Crystal	Symmetry	Theory	Volume [Å³ per atom]	measured
PbHfO4	P21212	r²SCAN	12.9	-
triclinic Ca₃YMn₃O₉	P1, #1	r2SCAN+U	12.5	-
tetragonal NaYF₄	I4₁/amd, #141	GGA-PBE	13.6	-
cubic Laves phase LaRh₂	-	r²SCAN	18.7	volume = 18.63 Å³/atom (diffraction)
triclinic RbSO₄F	P-1, #2	r²SCAN	15.4	-
cubic Lu₃InN₄	Pm-3m, #221	r²SCAN	13.3	-
Na4SiO4	P-421c	r²SCAN	12.2	Na4SiO4 (P-1): volume = 12.71 Å³/atom (diffraction)
orthorhombic SrAg₂ZrSe₄	I222, #23	HSEsol	26.2	-
YbBeO2	I-42d	r²SCAN	10.4	-
RbCd3As3	Pm-3n	r2SCAN+rVV10	29.5	-
hexagonal Mg₂PtSi	P6₃/mmc, #194	r²SCAN	17.2	volume = 16.73 Å³/atom (diffraction)
rhombohedral Mn₃B	R-3m, #166	r²SCAN	18.3	-
tetragonal Cs₄CaCdSe₄	I-4, #82	r2SCAN+rVV10	37.5	-
Sr2FeO3Br	P4/nmm	GGA-PBE	18.3	volume = 16.72 Å³/atom (diffraction)
PbCdIn2Te4	P4/mmm	r2SCAN+rVV10	30.3	-
cubic NpRu₂Al	Fm-3m, #225	r²SCAN	16.4	-
Ba3V2O8	R-3m	r²SCAN	15.9	volume = 15.70 Å³/atom (diffraction)
cubic Nb₃Ni₁₂Rh₈B₆	Fm-3m, #225	r²SCAN	11.2	-
cubic Cs₂YbMgF₆	Fm-3m, #225	GGA-PBE	17.5	-
rhombohedral Cs₂LaBiS₄	R-3m, #166	r2SCAN+rVV10	31.2	-
monoclinic VSb₂O₅	C2/c, #15	GGA-PBE	17.2	volume = 14.76 Å³/atom (diffraction)
LiVCl3	Cmcm	GGA-PBE	27.0	-
RbLuHfO4	C2/m	r²SCAN	16.0	-
orthorhombic Rb₃Mn₂Pd₂F₁₂	Cmmm, #65	r2SCAN+U	15.6	-